r²SCAN predicts that perovskite potassium nickel trifluoride (space group Pm-3m) (biaxial ε<sub>∥</sub> = +1.5%, (001) plane) has a cell volume per atom of 13.0 A^3/atom.
GGA-PBEsol gives orthorhombic ScMnGe (scandium manganese germanide) (space group Pnma) a cell volume per atom of 15.9 A^3/atom.
r2SCAN+rVV10 gives trigonal SnMo<sub>3</sub>Se<sub>2</sub>Te<sub>6</sub> (space group P3m1) a cell volume per atom of 25.8 A^3/atom.
rev-vdW-DF2 predicts that orthorhombic GaAlSe<sub>3</sub> (gallium aluminum selenide) (space group Cmc2<sub>1</sub>) (biaxial ε<sub>∥</sub> = +1.2%, (010) plane) has a cell volume per atom of 23.5 A^3/atom.
r2SCAN+D3(BJ) predicts that triclinic CH<sub>6</sub>N<sub>3</sub>O<sub>4</sub>Re (space group P-1) (2 GPa) has a cell volume per atom of 9.2 A^3/atom. Experimentally, CH6N3O4Re (P-1) at ambient pressure has a volume of 10.30 Å³/atom (100 K, diffraction).
GGA-PBEsol gives orthorhombic SrCaSc<sub>4</sub>O<sub>8</sub> (strontium calcium scandium oxide) (space group Amm2) a cell volume per atom of 12.1 A^3/atom.
optPBE-vdW gives MoSi2-type U<sub>2</sub>Mo a cell volume per atom of 19.4 A^3/atom.
EAM (force field) gives monoclinic Fe-Co-Ni compound Fe<sub>2</sub>CoNi<sub>8</sub> (space group C2/m) a cell volume per atom of 11.0 A^3/atom.
r2SCAN+SOC predicts that hexagonal Sr-Ag-Sn compound SrAgSn (space group P-62m) has a cell volume per atom of 26.8 A^3/atom.
PET-OMAD-S (machine-learned potential) gives tetragonal Ga<sub>3</sub>BP<sub>4</sub> (space group I-42m) (ordered I-42m structure) a cell volume per atom of 17.5 A^3/atom.
PET-OMat-S (machine-learned potential) gives tetragonal K<sub>2</sub>WCl<sub>4</sub>I<sub>2</sub> (space group I4/mmm) a cell volume per atom of 34.0 A^3/atom.
HSE gives Ba2Sc2O5 (space group P4/mmm) a cell volume per atom of 15.7 A^3/atom.
rSCAN predicts that cubic Cu-Sn compound Cu<sub>7</sub>Sn (space group Fm-3m) has a cell volume per atom of 12.8 A^3/atom.
r²SCAN gives cubic CsAsCl<sub>6</sub> (space group F-43m) a cell volume per atom of 34.1 A^3/atom.
HSE06+D3 gives monoclinic C<sub>4</sub>H<sub>7</sub>N<sub>3</sub>S<sub>2</sub> (space group P2<sub>1</sub>/c) (remark: doubtful: the cells may differ in a second way, such as a distortion that only some of them made, so their differences needn't come from the stated change) a cell volume per atom of 10.8 A^3/atom.
rVV10 predicts that C14H8ClNO2 (space group P212121) has a cell volume per atom of 10.3 A^3/atom. When it is measured, the volume is 10.99 Å³/atom (294 K, diffraction).
r²SCAN predicts that antifluorite Li2Te (space group Fm-3m) has a cell volume per atom of 23.3 A^3/atom. Measurements on it find a volume of 22.93 Å³/atom (diffraction).
BEEF-vdW gives Y4PbPTe2 (space group Imma) a cell volume per atom of 28.6 A^3/atom.
r²SCAN gives tetragonal TaWN (tantalum tungsten nitride) (space group P4/nmm) a cell volume per atom of 12.5 A^3/atom.
GGA-PBEsol predicts that SmAuGe (space group Cmc21) (-1% biaxial strain in the (0001) plane) has a cell volume per atom of 21.8 A^3/atom.
GGA-PBEsol gives SbGaO2Se (space group P4mm) (-0.75% biaxial strain in the (001) plane) a cell volume per atom of 16.2 A^3/atom.
GGA-PBEsol gives CaAgTeF (space group P4/nmm) a cell volume per atom of 20.1 A^3/atom.
HSE gives Ti2GaC (space group R3m) a cell volume per atom of 13.5 A^3/atom.
GGA-PBEsol predicts that gamma''-NbNi<sub>3</sub> (space group I4/mmm) (uniaxial strain ∥ [001]: -2%) has a cell volume per atom of 11.8 A^3/atom. Experimentally, unstrained NbNi3 (I4/mmm) has a volume of 12.14 Å³/atom (diffraction).